First-principles data

Task: estimate the PET-MAD-S 1.6 (machine-learned potential) result for the molybdenum tungsten oxide MoWO6 [#11] (superlattice with a 2 + 2 repeat).
Answer: volume 14 Å³ per atom

Task: estimate the PET-OMAD-S+D3(BJ) (machine-learned potential) result for 3R-MoSSe.
Answer: volume 17 Å³ per atom

Task: estimate the rigid-ion Morse (force field) result for the strontium titanium tin oxide Sr2TiSnO6 [#123].
Answer: volume 13 Å³ per atom

Task: estimate the DFT-PBEsol result for Mg2Cu2SnSb [Pmn21] (2 + 2 superlattice).
Answer: volume 19 Å³ per atom

Q: What does DFT (r2SCAN) give for WMo2 [Fmmm]?
A: The volume is 16 Å³ per atom.

Task: estimate the PET-OMAD-S (machine-learned potential) result for Al2AsP [#47] (superlattice with a 3 + 3 repeat).
Answer: volume 17 Å³ per atom

Task: estimate the DFT (r2SCAN) result for WMoZr2Ge4Si4 [#25] (superlattice with a 1 + 1 repeat).
Answer: volume 16 Å³ per atom

Q: What does PET-OMAD-S (machine-learned potential) give for Ta3Ti3BSi2 [P-62m] (1 + 1 superlattice)?
A: The volume is 15 Å³ per atom.

Q: What does SevenNet-l3i5 (machine-learned potential) give for InAlCd2Cu2Mn2 [#99] (superlattice with a 2 + 2 repeat)?
A: The volume is 16 Å³ per atom.

Q: What does DFT (LDA) give for zinc-blende SiGe (superlattice with a 1 + 1 repeat)?
A: The volume is 21 Å³ per atom.

Task: estimate the DFT (r2SCAN) result for Zn2TeS [#8].
Answer: volume 24 Å³ per atom

Task: estimate the PET-OMat-S+D3(BJ) (machine-learned potential) result for WSeS [#164] (superlattice with a 2 + 2 repeat).
Answer: volume 19 Å³ per atom

Task: estimate the SevenNet-0+D3(BJ) (machine-learned potential) result for AlGaN2 [P3m1] (4 + 4 superlattice).
Answer: volume 11 Å³ per atom

Task: estimate the DFT-PBEsol result for the magnesium cadmium oxide MgCdO2 [#115].
Answer: volume 14 Å³ per atom

Q: What does DFT (LDA) give for chalcopyrite ZnGeP2 [I-42d]?
A: The volume is 20 Å³ per atom.
Experimentally, it has a volume of 20.05 Å³/atom (diffraction).

Q: What does DFT (LDA) give for Hg2CdSTe2 [#156]?
A: The volume is 30 Å³ per atom.